At the PBEsol level, Al2AsSb (Pmn21) (at 4.5 GPa) (remark: without LO-TO splitting) shows a highest zone-center phonon of 382 cm-1.

According to MACE-MPA-0 (machine-learned potential), Rh5Ni (P4/mmm) (+2% uniaxial strain along [001]) (remark: without LO-TO splitting) has a highest zone-center phonon of 213 cm-1.

According to PBEsol, Cd2Zn5Te7 (R3m, no. 160) (remark: without LO-TO splitting) has a highest zone-center phonon of 196 cm-1.

At the r²SCAN level, Cd2Hg2ZnSe5 (R3m, no. 160) (biaxially strained by +1.2% in the (10-10) plane) (remark: without LO-TO splitting) shows a highest zone-center phonon of 214 cm-1.

At the r²SCAN level, CdHg3S4 (R3m, no. 160) (under 0.5 GPa pressure) (remark: without LO-TO splitting) shows a highest zone-center phonon of 291 cm-1.

According to MACE-MPA-0 (machine-learned potential), CuZn2Al6 (P-62m, no. 189) (remark: without LO-TO splitting) has a highest zone-center phonon of 274 cm-1.

At the r²SCAN level, Ni4SiGe (Imma, no. 74) (remark: without LO-TO splitting) shows a highest zone-center phonon of 439 cm-1.

According to GFN1-xTB (tight binding), TiIn3N4 (Pm, no. 6) (remark: without LO-TO splitting) has a highest zone-center phonon of 645 cm-1.

At the PBEsol level, magnesium germanium nitride (I-42d, no. 122) (remark: without LO-TO splitting) shows a highest zone-center phonon of 737 cm-1.

According to PBEsol, MnRh2 (C2/m, no. 12) (with the lattice vectors of MnPd2) (remark: without LO-TO splitting) has a highest zone-center phonon of 200 cm-1.

At the r²SCAN level, Ge3Sn (R3m, no. 160) (remark: without LO-TO splitting) shows a highest zone-center phonon of 272 cm-1.

According to r²SCAN, SC16 gallium(III) arsenide (remark: without LO-TO splitting) has a highest zone-center phonon of 254 cm-1. As measured, GaAs (F-43m) has a highest zone-centre phonon of 267.5 cm⁻¹ (zone-centre TO phonon).